Calculated properties

1. D022-Ga3Ti: SevenNet-l3i5 (machine-learned potential) volume per atom 16 A^3/atom; vs measured: volume 15.75 Å³/atom (diffraction)
2. boron nitride (BN) (space group P-6m2): rVV10 volume per atom 9 A^3/atom; vs measured: BN (F-43m): volume 5.91 Å³/atom (diffraction)
3. TaTiGe2Si2 (space group F222): DFT-PBEsol volume per atom 15 A^3/atom
4. CdMgSSe (space group P3m1): MACE-MPA-0+D3(BJ) (machine-learned potential) volume per atom 26 A^3/atom
5. WZrC2 (space group P-6m2): DFT-PBEsol volume per atom 11 A^3/atom
6. CuPt-ordered Ga2AsSb (space group R3m): PET-OMAD-S (machine-learned potential) volume per atom 26 A^3/atom
7. tricobalt boride (Co3B) (space group Pnma): PET-OMat-S (machine-learned potential) volume per atom 9 A^3/atom; vs measured: volume 9.54 Å³/atom (diffraction)
8. Al4AsP3 (space group Pm-3m): DFT-PBEsol volume per atom 16 A^3/atom